alpha-PbO2-type MnF<sub>2</sub>
functional: DSH
calculated largest E<sub>g</sub> near the Fermi energy: 8.022 eV
calculated energy gap between occupied and unoccupied states: 8.022 eV
maximum site-projected spin moment: 4.715 μB
measured: MnF2 (rutile, P42/mnm): band gap 9.0 eV, ordered moment 5 μB (for Mn)

β-B<sub>3</sub>Si, chromium substitutional on boron (site 2 of 4), 1 out of 24
functional: DFT-HSE06
calculated largest E<sub>g</sub> near the Fermi energy: 0.983 eV
calculated energy gap between occupied and unoccupied states: 0.983 eV
cell spin magnetic moment: 3 μB
maximum site-projected spin moment: 2.656 μB
measured: undoped B3Si (Imma): band gap 2.0 eV (diffuse reflectance)

Hg2GeSe4 (space group I-4)
functional: DFT-HSE06
calculated largest E<sub>g</sub> near the Fermi energy: 1.279 eV
calculated energy gap between occupied and unoccupied states: 1.279 eV
measured: band gap 1.17 eV (powder, UV-vis diffuse reflectance)

Cd4SnGeO8 (space group C2/m), neutral H interstitial, 28-atom cell
functional: DFT-HSE06
calculated largest E<sub>g</sub> near the Fermi energy: 1.473 eV
calculated energy gap between occupied and unoccupied states: 0.000 eV

KBi<sub>2</sub>SbO<sub>6</sub> (space group #146)
functional: r²SCAN+D3(BJ)
calculated largest E<sub>g</sub> near the Fermi energy: 3.186 eV
calculated energy gap between occupied and unoccupied states: 3.186 eV

ordered In<sub>0.5</sub>Ga<sub>0.5</sub>N (space group #9), neutral gallium monovacancy (site 2 of 2), 32-atom simulation cell
functional: r²SCANh
calculated largest E<sub>g</sub> near the Fermi energy: 0.786 eV
calculated energy gap between occupied and unoccupied states: 0.786 eV
cell spin magnetic moment: 3 μB
maximum site-projected spin moment: 0.681 μB
measured: In0.5Ga0.5N (alloy, wurtzite, P63mc): band gap 1.75 eV (film, 295 K, optical absorption)

InGa<sub>3</sub>AlN<sub>5</sub> (space group #160), neutral indium-on-gallium antisite defect (site 3 of 3), 40-atom simulation cell
functional: DFT-HSE06
calculated largest E<sub>g</sub> near the Fermi energy: 2.010 eV
calculated energy gap between occupied and unoccupied states: 2.010 eV

K<sub>3</sub>OI (space group #221), bromine substitutional on iodine, 1 out of 7
functional: DFT-r2SCAN
calculated largest E<sub>g</sub> near the Fermi energy: 1.621 eV
calculated energy gap between occupied and unoccupied states: 1.621 eV

Na<sub>2</sub>Ga<sub>2</sub>GeSe<sub>6</sub> (space group #43), neutral sodium monovacancy, 44-atom simulation cell
functional: DFT-HSE06
calculated largest E<sub>g</sub> near the Fermi energy: 1.471 eV
calculated energy gap between occupied and unoccupied states: 1.220 eV
cell spin magnetic moment: 1 μB
maximum site-projected spin moment: 0.379 μB

RbCuC2 (space group P42/mmc)
functional: r²SCAN+D3(BJ)-ATM
calculated largest E<sub>g</sub> near the Fermi energy: 1.973 eV
calculated energy gap between occupied and unoccupied states: 1.973 eV

ZnP<sub>2</sub> (space group #33), antimony substitutional on phosphorus (site 1 of 2), 1 out of 16
functional: DFT (LDA)
calculated largest E<sub>g</sub> near the Fermi energy: 1.047 eV
calculated energy gap between occupied and unoccupied states: 1.047 eV
measured: undoped ZnP2 (β, monoclinic): band gap 1.6 eV (single crystal, exciton series limit, exciton absorption series)

MgHfO<sub>3</sub> (space group #148), neutral hafnium monovacancy, 40-atom simulation cell
functional: M11
calculated largest E<sub>g</sub> near the Fermi energy: 3.765 eV
calculated energy gap between occupied and unoccupied states: 0.000 eV
cell spin magnetic moment: 4 μB
maximum site-projected spin moment: 0.693 μB